First-principles data

formula  space group  case  method  remark  volume per atom [Å3/atom]  measured
Pt2AuIn  #139  -  r²SCAN  -  16.9  -
Ta2NiRh  P2/m  4 + 4 superlattice  PBEsol  -  14.7  -
NbPd  #129  -  PET-MAD-S 1.6 (machine-learned potential)  -  16.6  -
Ti2SiGe  P21/c  2 + 2 superlattice  MACE-MPA-0 (machine-learned potential)  -  15.4  -
BeCu2SiSe2S2  #38  superlattice with a 3 + 3 repeat  r²SCAN  -  18.2  -
SrNiAu2  #160  -  r²SCAN  -  22.4  -
CdZn5S6  R3  -  Stillinger-Weber (force field)  -  20.6  -
Mo2NiPt  P2/m  2 + 2 superlattice  SevenNet-0 (machine-learned potential)  -  14.4  -
beta-PbO  Pbcm  -  rev-vdW-DF2  -  19.6  volume = 19.22 Å³/atom (diffraction)
La2FeIrPd2Sb4  #99  superlattice with a 1 + 1 repeat  PBEsol  -  21.2  -
TiNbMoCu  #47  superlattice with a 2 + 2 repeat  PET-OMat-S (machine-learned potential)  -  15.7  -
MgSnSbAs  Cc  -  PET-MAD-S 1.6+D3(BJ) (machine-learned potential)  -  30.5  -
Nb6CoRh  Pm-3  1 + 1 superlattice  HSE06  -  16.4  -
MgTiIrZn  #216  -  SevenNet-0 (machine-learned potential)  -  15.6  -
A15 V3Au  -  -  SevenNet-0 (machine-learned potential)  -  14.5  V3Au (Pm-3m): volume = 15.57 Å³/atom (diffraction)
CaMgLa2Ga8  #115  superlattice with a 2 + 2 repeat  HSE06  -  21.2  -
InSnBi  #156  -  LDA  -  27.6  -
Pd6SnPb  Fm-3m  1 + 1 superlattice  PET-MAD-S 1.6 (machine-learned potential)  -  16.5  -
TaNbMn2Ni4  P4/nmm  2 + 2 superlattice  r²SCAN  -  12.7  -
GeZrO3  R3m  -  HSE06  -  14.3  -
MnCoNi2  #123  -  PBEsol  -  10.6  -
Sr2MgZnN  #123  -  HSE12  -  24.2  -
Li2Cd2Ag  #83  superlattice with a 1 + 1 repeat  r²SCAN  doubtful  17.7  -
MnFePt2Ni4  #115  superlattice with a 1 + 1 repeat  r²SCAN  -  12.5  -
Mg2LiY  #123  superlattice with a 2 + 2 repeat  MACE-MPA-0 (machine-learned potential)  -  24.3  -
Ca4LaLuGe2N2  #123  superlattice with a 2 + 2 repeat  PBEsol  -  21.3  -
VCoSiGe  Pmm2  1 + 1 superlattice  PBEsol  -  12.6  -
MgIr2Sn2  Pmmn  -  PBEsol  -  18.6  -
1T-hafnium ditelluride  #164  -  SCAN+rVV10  -  30.6  -
Zr6CdIn  #200  superlattice with a 1 + 1 repeat  r²SCAN  -  22.3  -
K2BrCl  P4/mmm  1 + 1 superlattice  SCAN+rVV10  -  32.6  -
HgCu2SbSe2S2  #42  superlattice with a 1 + 1 repeat  PBEsol  -  23.1  -